| crystal | space group | case | measured | theory | remark | result |
|---|---|---|---|---|---|---|
| Nb | - | thin (110)-oriented layer, approximately 12 Å thick, with Mn on the outermost Nb sites | - | DFT-PBE | - | magnetic moment 1.4 μB per atom |
| monoclinic Zn₂CdGa₂GeO₈ | Cm, monoclinic | - | - | DFT-PBE | - | mean distance from Cd to its 4 nearest neighbours 2.179 Å; mean distance from Zn to its 4 nearest neighbours 2.062 Å |
| orthorhombic ordered Ba₀.₅Ca₁.₅ZnN₂ | Amm2, orthorhombic | - | - | DFT-PBE | - | longitudinal speed of sound in a polycrystal 5.099 km/s; transverse speed of sound in a polycrystal 2.703 km/s; elastic Debye temperature 341.8 K |
| rhombohedral Ba₂N | R3̄m, rhombohedral | - | band gap 0 eV (metallic, no gap) | optB86b-vdW | - | calculated band gap 0.0 eV |
| monoclinic ordered Sn₀.₅Ge₀.₅S₀.₅Se₀.₅ | Pm, monoclinic | neutral S_Se defect (next to 2 Ge and 1 Sn), 32 atoms per supercell, pure elements as reference | - | DFT-PBEsol | doubtful: it includes the strain energy of another functional's geometry | formation energy -0.1 eV |
| orthorhombic MnRuP₂ | Pmn2₁, orthorhombic | (100) facet, 8.9-Å-thick slab | - | DFT-PBE | doubtful | density of states within about 0.2 eV of the Fermi level 0.941 states/eV per atom |
| monoclinic YSc₂In₃N₆ | C2/m, monoclinic | (100) facet, 13.9-Å-thick slab | - | DFT-PBE | - | ionization energy 4.3 eV |
| trigonal ordered In₀.₇₅Ga₀.₂₅Se₀.₇₅S₀.₂₅ | P3m1, trigonal | Sb_S defect, at a (0001) biaxial strain of -3% (ordered structure's axes), site fraction 1/4 | - | PBE+D3(BJ) | doubtful | net spin moment of the cell 0.328 μB; largest spin moment on one atom 0.029 μB |